Calculated properties

ilmenite SnZnO₃ by rigid-ion Morse (force field) => average volume per atom 11.2 Å3/atom
rhombohedral SnBiPS₆ in R3, #146, -1.5% biaxial strain parallel to (0001) by r2SCAN+D3(BJ) => average volume per atom 21.6 Å3/atom
monoclinic Cu₂SO₃ in P2₁/c, #14, -0.8% biaxial strain parallel to (010) by r2SCAN => average volume per atom 11.3 Å3/atom
rhombohedral Pb₂HgSr₄ in R3̄m, #166 by SevenNet-l3i5 (machine-learned potential) => average volume per atom 38.7 Å3/atom
tetragonal Nb₂BaLi₂O₇ in I4/mmm, #139 by LDA => average volume per atom 11.6 Å3/atom
hexagonal PdCo₃ in P6̄m2, #187 by r2SCAN+rVV10 => average volume per atom 11.9 Å3/atom
trigonal In₆TeSe₂S₃ in P3m1, #156, ε_[112̄0] = -3%, uniaxial by r2SCAN+D3(BJ) => average volume per atom 28.5 Å3/atom
tetragonal EuFCl in P4/nmm, #129, ε_[001] = -1%, uniaxial by r2SCAN => average volume per atom 19.2 Å3/atom
Pt3In2 in P63/mmc by PBEsol => average volume per atom 18.5 Å3/atom
tetragonal InHfSc₂ in P4/mmm, #123 by LAK => average volume per atom 23.8 Å3/atom
trigonal WHf₄Se₅Te₅ in P3m1, #156 by rev-vdW-DF2 => average volume per atom 26.3 Å3/atom
hexagonal Y₂GeC in P6₃/mmc, #194 by r2SCAN+SOC => average volume per atom 20.9 Å3/atom
hexagonal VCr₄N₃ in P6₃/mmc, #194 by PBEsol => average volume per atom 9.6 Å3/atom
rhombohedral In₅AsAlP₇ in R3m, #160 by PET-MAD-S 1.6 (machine-learned potential) => average volume per atom 24.4 Å3/atom
orthorhombic Br in Pbcm, #57 by LDA => average volume per atom 29.1 Å3/atom; vs measured: Br (Cmce): volume = 32.99 Å³/atom (170 K, diffraction)
tetragonal Au₄Pt₄Zr in I4/mmm, #139 by PET-OMat-S (machine-learned potential) => average volume per atom 17.0 Å3/atom